| Formula | Symmetry | System | Theory | Remark | VBM depth below vacuum [eV] | observed |
|---|---|---|---|---|---|---|
| InAlN2 | Pmc21 | (010) surface, 5.8 Å film | GGA-PBE | - | 5.1 | - |
| SrFe2As2 | I4/mmm | (101) surface, 3.8 Å film | GGA-PBE | - | 4.4 | - |
| (010)-oriented triclinic GaAl4AsSb4 surface | P1 | 6.5 Å thin film | HSE06@PBE | - | 5.3 | - |
| hexagonal Ga2TeSe | P63mc | 2D sheet, 1 monolayer | r2SCAN+D3(BJ) | doubtful | 5.3 | - |
| RbBSe3 | P21/c | (010) surface, 18.4 Å film | GGA-PBEsol | - | 3.8 | - |
| NaO3Cl | P21/m | (001) surface, 12.4 Å film | vdW-DF-C09 | - | 6.6 | - |
| SnBiSbS4 | - | 2D sheet | DFT-LDA | doubtful | 6.0 | - |
| Sn2GeSi | C2/m | (001) surface, 15.0 Å film, hydrogen-capped | PBE+D3 | - | 4.4 | - |
| rhombohedral MnBi2Se2Te2 | R-3m | 2D sheet, 2L | DFT-LDA | - | 5.1 | - |
| (11-20)-oriented hexagonal lithium arsenide surface | P6/mmm | 6.8 Å thin film | PBE+D3(BJ) | - | 3.7 | - |
| (110)-oriented cubic aluminum antimonide surface | - | 8.7 Å thin film | revPBE+D3 | - | 4.8 | ionisation energy = 5.22 eV ((110) face) |
| (001)-oriented monoclinic NaMnF4 surface | P21/c | 8.4 Å thin film | GGA-PBE | - | 6.6 | - |
| InGaSb2 | P3m1 | (11-20) surface, 8.9 Å film | HSEsol | - | 5.2 | - |
| (11-20)-oriented trigonal MgHgSeTe surface | P3m1 | 6.7 Å thin film | GGA-PBEsol | - | 5.7 | - |
| In2Al2Se3Te3 | - | 2D sheet | GGA-PBE | doubtful | 5.3 | - |
| orthorhombic ZnSiN2 | Pna21 | (010) surface, 9.5 Å film | HSE06@PBE | - | 7.1 | - |